DFT results

Calculations on CsCl-type calcia with HSE06 yield a volume of 12.4 Å³/atom. Measurements on CaO (Fm-3m) find a volume of 13.94 Å³/atom (298 K, diffraction).

Calculations on orthorhombic ordered AlAs0.5Sb0.5 in Aem2, #39 with MACE-MPA-0 (machine-learned potential) yield a volume of 26.3 Å³/atom.

With PBEsol, we obtain for delafossite ScCuO2 in R-3m, #166 (under biaxial strain of +4.5% in the (0001) plane) a volume of 13.4 Å³/atom. Experiment gives unstrained ScCuO2 (R-3m) a volume of 12.75 Å³/atom (diffraction).

Calculations on tetragonal Ag12NiIn3 in P4/mmm, #123 (uniaxial strain ∥ [001]: +1.2%) with PBEsol yield a volume of 17.1 Å³/atom.

With r2SCAN+D3(BJ), we obtain for orthorhombic Cl (chlorine) in Cmce, #64 a volume of 26.0 Å³/atom. When it is measured, the volume is 29.12 Å³/atom (160 K, diffraction).

Calculations on hexagonal AgCN (silver cyanide) in P6mm, #183 with HSE06+D3 yield a volume of 20.1 Å³/atom.

Calculations on Cs2InCl5 in P4/mmm (-0.5% uniaxial strain along [100]) with HSE06 yield a volume of 37.2 Å³/atom.

With PET-OMat-S (machine-learned potential), we obtain for trigonal HfNbCGe in P-3m1, #164 (under biaxial strain of -1.2% in the (11-20) plane) a volume of 15.0 Å³/atom.